Calculated properties

| formula | space group | system | expt. | functional | remark | result |
|---|---|---|---|---|---|---|
| intermetallic MgZr₆Al | P4/mmm | - | - | r2SCAN | - | cell volume per atom 21.7 Å³ per atom |
| C₂N₂NbTa₃ | Pmm2 | - | - | r2SCAN | - | lattice parameter a 2.872 Å; cell parameter along the b axis 2.996 Å; length of lattice vector c 10.35 Å; mass per unit volume 12.82 g/cc; avg. NN distance r_NN 2.231 Å |
| VCoSi (vanadium cobalt silicide) | F4̄3m | +1.6% biaxial strain in the (001) plane | - | PET-OMat-S (machine-learned potential) | without LO-TO splitting | highest Γ-point phonon frequency 361 1/cm |
| Cd₄SSe₂Te | R3m | +2% biaxial strain in the (10-10) plane, other dimensions held | - | HSE06 | - | computed minimum direct band gap 0.666 eV; energy difference ΔE with respect to the unstrained lattice 7.865 meV/atom; mean in-plane stress σ_∥ (positive = tensile) 2.044 GPa |
| Cd₄PbS₅ (cadmium lead sulfide) | I4/mmm | - | - | HSE06 | - | E_f -0.60 eV per atom |
| Au2Al | Fm-3m | - | - | PBEsol | - | elastic tensor component C44 23.30 GPa; Poisson's ratio ν_H in the Hill approximation 0.433; polycrystalline longitudinal sound velocity 3.370 km/s; isotropic aggregate V_S 1.160 km/s; Debye temperature (elastic) 149.7 K |
| CN₂Ti₃ | P3̄m1 | - | - | RPA@r²SCAN | - | E_f -1.51 eV per atom |
| HgMg₄SeTe₄ | Imm2 | - | - | PBEsol | - | direction-averaged hole mass m_h (harmonic mean) 0.335 m0; maximum phonon frequency at Γ (simulation cell) 281.1 1/cm |
| ordered Zn₀.₇₅Hg₀.₂₅Sn₂ | Pm3̄m | - | - | LDA | - | E_f 0.14 eV per atom |
| Mg₂C₃ (magnesium carbide) | C2/m | - | - | LDA | without LO-TO splitting | highest Γ-point phonon frequency 1752 1/cm |
| AlN₅Sb₄ | I4̄m2 | - | - | LDA | - | cell volume per atom 15.9 Å³ per atom |
| intermetallic Pt₂Cu₂InSn | I4mm | - | - | PBEsol | - | density of states N(E) averaged over approximately E_F ± 0.2 eV 0.348 states/eV per atom; VRH shear modulus G 45.02 GPa; modulus of elasticity (Hill average) 122.8 GPa; elastic tensor component C11 185.4 GPa; elastic tensor component C12 131.1 GPa; elastic tensor component C13 135.2 GPa |
| YAg3P | P4mm | on the lattice of YPt3P | - | r2SCAN | - | avg. NN distance r_NN 2.500 Å; mean first-shell distance ⟨R⟩ for the Ag site 2.450 Å |
| ordered Sn₀.₅Ge₀.₅ | R3̄m | - | - | r2SCAN | - | lattice parameter a 4.334 Å; length of lattice vector c 21.49 Å; mass per unit volume 5.452 g/cc; avg. NN distance r_NN 2.627 Å; d_min(Sn–first shell) 2.650 Å; longest Sn bond length in the first coordination shell 2.753 Å |
| Cd₂S₂SeZn | Cmc2₁ | - | - | LDA | doubtful: it includes the strain energy of another functional's geometry | E_f -0.67 eV per atom |
| Cd₃PbS₂Te₂ | P3m1 | - | - | TASK | - | effective mass of electrons 0.33 m0 |
| intermetallic KLiMg₂Bi₂ | P4mm | - | - | LAK | - | effective mass of electrons 0.07 m0 |
| F₄PTl | C2 | - | - | PBEsol | - | E_f -2.11 eV per atom |
| ordered ScTe₀.₅Se₀.₅ | P6₃/mmc | - | - | PET-OMat-S (machine-learned potential) | without LO-TO splitting | highest Γ-point phonon frequency 248 1/cm |
| intermetallic MgHfIrAl | F4̄3m | - | - | r2SCAN | - | min. optical phonon freq. at Γ (imag. as negative) 140.3 1/cm; average high-frequency dielectric constant 16.42; directionally averaged long-wavelength refractive index 4.052; Δn (n_e − n_o) 0.000 |
| Al₃As₄GaIn₂Sb₂ | Cm | - | - | HISS+SOC | - | direction-averaged hole mass m_h (harmonic mean) 0.204 m0; excess enthalpy over a mechanical mixture of Cm In₃Al₃As₄Sb₂ and Cm Ga₃Al₃As₄Sb₂ 22.91 meV/atom |
| B₄GaP₄Sb | I4̄ | - | - | MS-B86bl | - | E_f -0.21 eV per atom |
| intermetallic Ni₂CuSn | P6₃/mmc | - | - | PBEsol | - | density of states N(E) averaged over approximately E_F ± 0.2 eV 0.634 states/eV per atom; VRH shear modulus G 35.47 GPa; modulus of elasticity (Hill average) 98.76 GPa; elastic tensor component C11 239.4 GPa; elastic tensor component C12 157.2 GPa; elastic tensor component C13 77.17 GPa |
| In₅ScN₆ (indium scandium nitride) | P31m | - | - | HSE06 | - | E_f -0.24 eV per atom |
| orthorhombic CuGeO₃ | - | -0.5% biaxial strain in the (001) plane | unstrained CuGeO3 (Pmma): optical gap 3.5 eV (roughly, at an unstated temperature, from the absorption edge) | r²SCAN+D3(BJ) | not the ground state | computed energy band gap 1.00 eV |
| BeHgS2 | P-4m2 | - | - | PBEsol | - | direction-averaged hole mass m_h (harmonic mean) 0.303 m0; VRH shear modulus G 31.26 GPa; modulus of elasticity (Hill average) 82.56 GPa; elastic tensor component C11 119.8 GPa; elastic tensor component C12 37.99 GPa |
| intermetallic Mg₂ZnGa₅ | Cmmm | - | - | HSE06 | - | density of states N(E) averaged over approximately E_F ± 0.2 eV 0.330 states/eV per atom |
| chalcopyrite-type CuN₂P | - | -2.4% uniaxial strain along [001] | - | rMGGAC | - | computed minimum direct band gap 2.069 eV |
| intermetallic TaNb₂Al₉ | Fmmm | - | - | r²SCAN+SOC | - | E_f -0.45 eV per atom |
| MgGeP2O8 | C2/m | +1% uniaxial strain along [001] | - | r2SCAN | - | min. optical phonon freq. at Γ (imag. as negative) 147.9 1/cm; average high-frequency dielectric constant 2.896; directionally averaged long-wavelength refractive index 1.702 |
| intermetallic SrCa₂LaNi | P4/mmm | - | - | PBEsol+DMFT | - | maximum dynamically screened moment of a d shell in the paramagnetic state 0.024 μB; instantaneous d-shell moment (maximum over sites) 0.922 μB; quasiparticle mass enhancement 1.023 |
| CGeSi₂ | Fmm2 | -0.8% uniaxial strain along [001] | - | r2SCAN | - | density of states N(E) averaged over approximately E_F ± 0.2 eV 0.033 states/eV per atom; energy difference ΔE with respect to the unstrained lattice 0.567 meV/atom; axial stress under uniaxial loading (tensile positive) -1.431 GPa |